First-principles data

| compound | symmetry | system | observed | functional | remark | result |
|---|---|---|---|---|---|---|
| lithium calcium silicate | I-42m | - | - | GGA-PBEsol | - | hole effective mass m_h* harmonically averaged over directions 2.120 m_e |
| HfZr2Ti3N6 | Cm | under biaxial strain of -3% in the (001) plane | - | SCAN | - | N(E) within ~0.4 eV of E_F 0.335 states/eV per atom |
| YCd4AsO4 | P4/mmm | - | - | r²SCAN | - | K_0 96 GPa |
| ordered W0.5Mo0.5S2 | R3m | under biaxial strain of +1.5% in the (0001) plane | - | PBE+D3(BJ) | - | electron effective mass 0.63 m_e |
| ScCu2GaO4 | P-3m1 | on the lattice of ScCu2InO4 | - | GGA-PBE | - | ⟨d_NN⟩ 1.949 Å; ⟨d_NN⟩ (Ga site, 6-fold coordination) 2.138 Å |
| ordered InSb0.25As0.75 | P-43m | strained +2.25% in shear between [110] and [001] | - | GGA-PBEsol | - | ⟨d_NN⟩ 2.666 Å; smallest first-neighbour distance of indium 2.650 Å; distance from In to its farthest first-shell neighbor 2.782 Å |
| ordered Sc0.6Al0.4N | C2/m | - | - | PET-OMAD-S (machine-learned potential) | - | K_0 213 GPa |
| Ni3Si | Pm-3m | +2% biaxial strain in the (001) plane | - | r²SCAN | - | lowest zone-center optical phonon frequency (negative if imaginary) 193.1 cm-1 |
| ordered Cu3Sn0.5Si0.5 | Pmm2 | +1.2% axial strain in the [010] direction | - | AM05 | - | N(E) within ~0.2 eV of E_F 0.237 states/eV per atom; strain energy E_s 0.544 meV/atom; uniaxial stress (+ tensile, − compressive) 1.173 GPa |
| Y3Sc2AlN6 | P3m1 | - | - | GGA-PBE | - | theoretical density 5.132 g/cm^3; ⟨d_NN⟩ 2.306 Å; a 3.301 Å; unit cell dimension c 16.03 Å; ⟨d_NN⟩ (Al site, 6-fold coordination) 2.209 Å |
| Bi3Te2Se | P-3m1 | - | - | PBE+rVV10L | doubtful: it includes the strain energy of another functional's geometry | enthalpy of formation -0.22 eV per atom |
| VMo2CrN4 | P-3m1 | - | - | MACE-MPA-0 (machine-learned potential) | - | elastic stiffness coefficient c44 183.0 GPa; Voigt-Reuss-Hill Poisson ratio ν_VRH 0.301; v_L (polycrystal) 9.052 km s⁻¹; speed of sound (shear waves, polycrystal) 4.825 km s⁻¹; Debye temperature derived from elastic moduli 760.6 K |
| Ta3TiP4 | Pm-3m | - | - | PET-OMat-S (machine-learned potential) | - | volume per atom 16.0 Å³/atom |
| ordered AlSe0.75S0.25 | P3m1 | - | - | PET-MAD-S 1.6+D3(BJ) (machine-learned potential) | - | enthalpy of formation -0.86 eV per atom |
| ordered NaCl0.8Br0.2 | R-3m | +2.4% (0001) biaxial strain, out-of-plane dimension fixed | - | GGA-PBEsol | - | ⟨d_NN⟩ 2.866 Å; smallest first-neighbour distance of sodium 2.855 Å; distance from Na to its farthest first-shell neighbor 2.956 Å |
| baddeleyite-type titanium dioxide | P21/c | - | volume = 8.68 Å³/atom (diffraction) | vdW-DF-cx | - | volume per atom 9.6 Å³/atom |
| indium phosphide | - | - | band gap = 1.35 eV (sphalerite, at Γ) | vdW-DF-cx | - | computed bandgap 0.53 eV |
| InGa4AlSb6 | P3m1 | - | - | SevenNet-l3i5 (machine-learned potential) | - | enthalpy of formation -0.12 eV per atom |
| LuNi2Ge2 | I4/mmm | - | - | r²SCAN | - | enthalpy of formation -0.65 eV per atom |
| PbSrTi2O6 | Pmm2 | - | Pb0.5Sr0.5TiO3 (alloy): optical gap = 3.55 eV (film) | GGA-PBEsol | - | computed bandgap 2.17 eV |
| PtNiGeSi | Pmn21 | +2.4% biaxial strain in the (100) plane | - | PW91 | - | computed bandgap 0.00 eV |
| ordered In0.75Ga0.25Se | - | two-dimensional (2D) nanosheet, biaxial in-plane strain ε = +2% | - | GGA-PBEsol | - | strain energy E_s 5.719 meV/atom; average in-plane stress σ_2D (+ tensile, − compressive) 1.364 N/m |
| L1₁-ordered PtCu | - | - | a = 2.7, c = 12.9 Å (L1_1 (rhombohedral, ordered)); PtCu (rhombohedral mineral, R-3m): density = 15.63 g/cm³ (calculated from X-ray cell) | r²SCAN | - | a 2.724 Å; unit cell dimension c 12.75 Å; theoretical density 15.73 g/cm^3; ⟨d_NN⟩ 2.644 Å; smallest first-neighbour distance of copper 2.644 Å; distance from Cu to its farthest first-shell neighbor 2.724 Å |
| MgHfHg6 | P-6m2 | [0001] axis strained by -2.25%, remaining dimensions unchanged | - | GGA-PBE | - | computed bandgap 0.00 eV |
| ordered Sn0.125Si0.875C | P3m1 | - | - | HSE06@PBE | - | computed direct gap E_g,dir 3.452 eV |
| manganese phosphorus trisulfide | - | two-dimensional (2D) nanosheet, biaxial in-plane strain ε = +1.5% | - | PBE+U | - | max. atomic spin moment m_s 4.579 μB |
| PdPt2 | P-3m1 | keeping the PdNi2 lattice | - | GGA-PBEsol | - | ⟨d_NN⟩ 2.527 Å; ⟨d_NN⟩ (Pt site, 12-fold coordination) 2.574 Å |
| In3Al3PSb5 | P3m1 | - | - | LDA | - | theoretical density 4.974 g/cm^3; ⟨d_NN⟩ 2.647 Å; a 4.370 Å; unit cell dimension c 21.50 Å; ⟨d_NN⟩ (In site, 4-fold coordination) 2.728 Å |
| ordered Cd0.2Zn0.8S0.2Se0.8 | Imm2 | strained +3.6% in shear between [001] and [100] | - | SevenNet-l3i5+D3(BJ) (machine-learned potential) | - | strain energy E_s 2.501 meV/atom; tangential stress 0.974 GPa |
| ordered LiTa0.5Nb0.5O3 | C2 | - | - | HSE06@PBE | - | computed bandgap 5.75 eV |
| cesium hexachloropalladate(IV) | Fm-3m | - | - | PET-OMAD-S (machine-learned potential) | - | lowest zone-center optical phonon frequency (negative if imaginary) 49.06 cm-1 |
| DyMn6Ge6 | P6/mmm | - | volume = 14.85 Å³/atom (diffraction) | GGA-PBE | - | volume per atom 14.6 Å³/atom |